Computed values

HSE06 run on Rb₂SeCl₆ [#225] finished: computed least direct gap = 3.40 eV
HSE06 run on Rb₃BN₂ [#139] finished: computed least direct gap = 2.19 eV
HSE06 run on GaO(OH) (gallium oxyhydroxide) [#36] finished: computed least direct gap = 5.11 eV [measured: GaO(OH) (Pnma): band gap = 5.27 eV (film)]
HSE06 run on Cs₂CdBr₆ [#10] finished: computed least direct gap = 2.90 eV
HSE06 run on Y2O2(SeO3) [Pnma] finished: computed least direct gap = 5.51 eV
HSE06 run on CaLaI₅ [#10] finished: computed least direct gap = 2.59 eV
HSE06 run on USb₂O₆ [#12] finished: computed least direct gap = 2.60 eV
HSE06 run on elpasolite cesium sodium lanthanum chloride [#225] finished: computed least direct gap = 6.52 eV
HSE06 run on tetragonal CsPb₂Cl₅ [#140] finished: computed least direct gap = 4.95 eV
r²SCAN+D4 run on GaAl3Sb4 [I-42m] finished: computed least direct gap = 1.35 eV
HSE06+D3 run on PbAsO₃Cl [#147] finished: computed least direct gap = 4.38 eV, density = 6.05 g/cm³, energy above competing phases = 32 meV/atom
HSE06 run on elpasolite Rb2NaYF6 [Fm-3m] finished: computed least direct gap = 8.84 eV
HSE06 run on BaCaTi₂O₆ [#160] finished: computed least direct gap = 3.87 eV
HSE06 run on BaZnGeO₄ (barium zinc germanate) [#173] finished: computed least direct gap = 4.89 eV
HSE06 run on WTeSe [#164] finished: computed least direct gap = 1.80 eV
HSE06 run on Pr3ZnPO4 [R-3m] (remark: 4f levels left out) finished: computed least direct gap = 2.52 eV
HSE06 run on HgTiO3 [R-3c] finished: computed least direct gap = 2.79 eV
HSE06 run on LuOCl [R-3m] finished: computed least direct gap = 6.30 eV
HSE06 run on RbI₃ (rubidium triiodide) [#62] finished: computed least direct gap = 2.69 eV
HSE06 run on YTh₃N₅ [#156] finished: computed least direct gap = 2.14 eV
r2SCAN run on Na₂LiBaH₅ [#140] finished: computed least direct gap = 3.37 eV
HSE06 run on TlCl₃ (thallium(III) chloride) [#63] finished: computed least direct gap = 2.72 eV
HSE06+D3 run on PbSiF8 [C2/m] finished: computed least direct gap = 4.93 eV, density = 4.87 g/cm³, energy above competing phases = 67 meV/atom
r2SCAN run on Rb4P2S6 [C2/m] finished: computed least direct gap = 3.32 eV